compound & space group & case & theory & remark & result & measured \\
\hline
Hg₃TeI₄ & P1, #1 & - & DFT-HSE06 & - & computed band gap 2.10 eV & - \\
CsCoF₄ & P4/mmm, #123 & - & r2SCAN+U & - & volume 16.4 Å³ per atom & CsCoF4 (I-4c2): volume 16.57 Å³/atom (diffraction) \\
Co₃OF₄ & Cmcm, #63 & - & r2SCAN+U & - & volume 12.6 Å³ per atom & - \\
LuRhGe & Pnma, #62 & - & DFT-PBE & - & net moment 0.00 μB per atom & - \\
α-Ag₃VO₄ & - & - & r2SCAN+rVV10 & - & volume 14.1 Å³ per atom & volume 14.55 Å³/atom (153 K, diffraction) \\
Na₄Mo₃S₈ & R3m, #160 & - & DFT (LDA) & - & net moment 0.00 μB per atom & - \\
MnS & P6₃/mmc, #194 & - & DFT-r2SCAN & - & energy of formation -0.89 eV per atom & MnS (alabandite, Fm-3m): formation enthalpy -49 kcal/mol (298 K) \\
Li₂SiTeO₆ & R3, #146 & - & r2SCAN+rVV10 & - & energy of formation -2.04 eV per atom & - \\
CuNiPtS₃ & P-4m2, #115 & - & DFT-r2SCAN & - & volume 17.2 Å³ per atom & - \\
MgBr₂·2H₂O & C2/m, #12 & - & r2SCAN+D3 & - & volume 14.0 Å³ per atom & - \\
LiGa₂BrCl₆ & Cc, #9 & - & r2SCAN+rVV10 & - & net moment 0.00 μB per atom & - \\
CoIBr & I2₁2₁2₁, #24 & - & r2SCANh & - & computed least direct gap 3.12 eV; density 4.22 g/cm³ & - \\
GaBP₂O₈ & I-4, #82 & - & DFT-r2SCAN & - & energy of formation -2.38 eV per atom & - \\
V3Os2Be2 & Cmm2 & - & DFT-r2SCAN & - & net moment 0.00 μB per atom & - \\
CaCuF4 & I4/mcm & - & DFT-PBE & - & largest atomic moment 0.71 μB; magnetisation 0.00 T; lead of parallel spins over the best other order -3 meV per magnetic atom & - \\
LuFe₃Co₂ & P6/mmm, #191 & - & DFT-PBE & - & energy of formation -0.10 eV per atom & - \\
Ti₂SBr₄ & Cm, #8 & - & r2SCAN+rVV10 & - & net moment 0.00 μB per atom & - \\
RhIrBeAl & I4/mmm, #139 & - & DFT-r2SCAN & - & net moment 0.00 μB per atom & - \\
AgVCl₆ & R-3, #148 & - & DD-r2SCANH with spin-orbit coupling & - & computed band gap 1.01 eV & - \\
LiTbS₂ & R-3m, #166 & - & DFT-HSE06 & 4f levels left out & computed band gap 2.73 eV & - \\
Th3MgRh2Pb3 & P63mc & no spin & DFT-r2SCAN & - & density 10.71 g/cm³; cohesive energy 4.92 eV/atom; states at Fermi level 0.06 per eV per atom & - \\
SiPN₃ & Cc, #9 & compare: mixture & DFT (LDA) & - & volume in LDA 11.08 Å³ per atom; formation energy in LDA -0.995 eV per atom & - \\
MnGeO₄ & I4₁md, #109 & - & DFT-r2SCAN & - & energy of formation -1.91 eV per atom & - \\
Ca₄La₂Ru & C2/m, #12 & - & DFT-r2SCAN & - & volume 37.7 Å³ per atom & - \\
Ca₂InGa₃P₄ & P3m1, #156 & - & DFT (LDA) & - & volume 20.8 Å³ per atom & - \\
CdP₄ & P2₁/c, #14 & - & DFT-HSE06 & - & computed band gap 1.03 eV & band gap 1.0 eV (monoclinic) \\
AgBa₂TaO₆ & Fm-3m, #225 & - & DFT-r2SCAN & - & net moment 0.00 μB per atom & - \\
Mg3Sb2 & P-4m2 & - & BEEF-vdW & - & energy of formation -0.35 eV per atom & Mg3Sb2 (P-3m1): formation enthalpy -300.1 kJ/mol, or -0.6221 eV/atom \\
Zr₂Bi & I4/mmm, #139 & - & DFT-r2SCAN & - & density 9.08 g/cm³; energy above competing phases -18 meV/atom; cohesive energy 4.97 eV/atom; states at Fermi level 0.64 per eV per atom & - \\
orthorhombic Nd₂TiO₅ & - & - & DFT-r2SCAN & - & energy of formation -3.63 eV per atom & - \\
KMgP & P4/nmm, #129 & - & DFT-r2SCAN & - & net moment 0.00 μB per atom & - \\
GdZnI₅ & P4/n, #85 & - & DFT-r2SCAN & - & net moment 0.00 μB per atom & - \\